Compound; Space group; Functional; Bandgap calculated with spin–orbit coupling (SOC) [eV]; experimental value
MgAgBi; F-43m, #216; HSE06; 0.00; -
Hf2TiN3; Immm, #71; r²SCAN; 0.00; -
Ba4Ag3Au; Pm, #6; r²SCAN; 0.00; -
HfIr6Ga5; Immm; r²SCAN; 0.00; -
Sc3Ir2In3; P-62m, #189; r²SCAN; 0.00; -
CdGeBi2; I-42d, #122; HSE06; 0.00; -
BaTiTe3; P63/mmc; HSE06; 0.00; -
Na2MgPb; P63/mmc; r²SCAN; 0.00; band gap = 0 eV (metallic, no gap)
YPt2In2; P-3m1, #164; r²SCAN; 0.00; -
Mn2Au6Al; P42/mnm; r²SCAN; 0.00; -
CaSn3S4; Cmmm, #65; HSE06; 0.00; -
Ag3TeS; P-1, #2; r²SCAN; 0.00; -